Calculated properties

Task: estimate the PET-OMat-S (machine-learned potential) result for TaMoC2 (space group P4/mmm).
Answer: cell volume per atom 10.8 Å³/atom

Task: estimate the GFN1-xTB (tight binding) result for ordered Ge0.2Si0.8C (space group R3m).
Answer: cell volume per atom 12.2 Å³/atom

Q: What does rev-vdW-DF2 give for 2H-WTe2 (space group P63/mmc)?
A: The cell volume per atom is 25.7 Å³/atom.

Task: estimate the r²SCAN+rVV10 result for ZnSe (space group P4/nmm).
Answer: cell volume per atom 22.4 Å³/atom
Measurements on ZnSe (F-43m) find a volume of 22.76 Å³/atom (diffraction).

Q: What does PET-OMat-S (machine-learned potential) give for Nb2Ta3Ru3 (space group R-3m) (at 12 GPa)?
A: The cell volume per atom is 16.1 Å³/atom.

Q: What does MACE-MPA-0 (machine-learned potential) give for MnHfO3 (space group R3c)?
A: The cell volume per atom is 12.7 Å³/atom.

Task: estimate the PET-OMat-S (machine-learned potential) result for GeO2 (space group C2/c) (+1.6% biaxial strain in the (001) plane).
Answer: cell volume per atom 17.1 Å³/atom
As measured, unstrained GeO2 (P42/mnm) has a volume of 9.21 Å³/atom (diffraction).

Task: estimate the PET-MAD-S 1.6 (machine-learned potential) result for Tl3VSe4 (space group I-43m).
Answer: cell volume per atom 30.1 Å³/atom

Task: estimate the MACE-MPA-0 (machine-learned potential) result for ordered Mg0.5Zn0.5O (space group C2/m) (-1% uniaxial strain along [001]).
Answer: cell volume per atom 9.9 Å³/atom

Q: What does PBE give for RuCuAl4 (space group P4/nmm)?
A: The cell volume per atom is 16.6 Å³/atom.

Task: estimate the MACE-MPA-0 (machine-learned potential) result for SnGe2SiO8 (space group Pmmm) (-1.5% biaxial strain in the (001) plane).
Answer: cell volume per atom 9.8 Å³/atom

Task: estimate the rev-vdW-DF2 result for MgReAs2 (space group R3m).
Answer: cell volume per atom 23.6 Å³/atom